| crystal | symmetry | case | functional | remark | result | expt. |
|---|---|---|---|---|---|---|
| FePtPdNi | R3m | -2% biaxial strain in the (10-10) plane | PET-OMat-S (machine-learned potential) | - | volume 13 Å³/atom | - |
| TaNbS5 | Cm | - | MACE-MPA-0 (machine-learned potential) | - | shear modulus (Hill average) 14.15 GPa; Young's modulus (Hill average) 38.08 GPa | - |
| C | - | sheet, -3% uniaxial strain along a shortest lattice vector | PET-MAD-S 1.6 (machine-learned potential) | - | energy relative to the unstrained cell 22.76 meV/atom; uniaxial stress, positive in tension -9.570 N/m | - |
| Sc2O3 | R-3c | - | CHGNet 0.3.0 (machine-learned potential) | - | volume 12 Å³/atom | Sc2O3 (Ia-3): volume 11.96 Å³/atom (diffraction) |
| cadmium thiogallate | No. 227 | -1.2% uniaxial strain along [001] | r2SCAN meta-GGA | - | energy relative to the unstrained cell 0.274 meV/atom; uniaxial stress, positive in tension -0.368 GPa | - |
| Sr₂ZrTiO₆ | No. 123 | - | SCAN | - | calculated smallest direct gap 2.505 eV | - |
| Be5Pt | F-43m | - | DFT (PBEsol) | - | shear modulus (Hill average) 168.3 GPa; Young's modulus (Hill average) 381.9 GPa; elastic constant C11 410.5 GPa; elastic constant C12 56.09 GPa; elastic constant C44 162.6 GPa | - |
| L1₁-ordered PtCu | - | +1% uniaxial strain along [0001] | DFT (PBE) | - | mean transverse strain -0.252 % | - |
| Sn₂GeSe₆ | - | atomically thin sheet | r2SCAN+D3(BJ) | - | ionization energy 6.2 eV | - |
| Sn3CGe2 | I-4m2 | - | optB88-vdW | - | density of states within about 0.2 eV of the Fermi level 0.186 states/eV per atom | - |
| MgZn₃Se₄ | No. 156 | - | WC | doubtful: it includes the strain energy of another functional's geometry | energy of formation -0.7 eV/atom | - |
| SnMo₃S₈ | No. 187 | - | PBE+D3(BJ) | doubtful: the gap is so narrow that the bands may be crossed or inverted | calculated smallest direct gap 1.080 eV | - |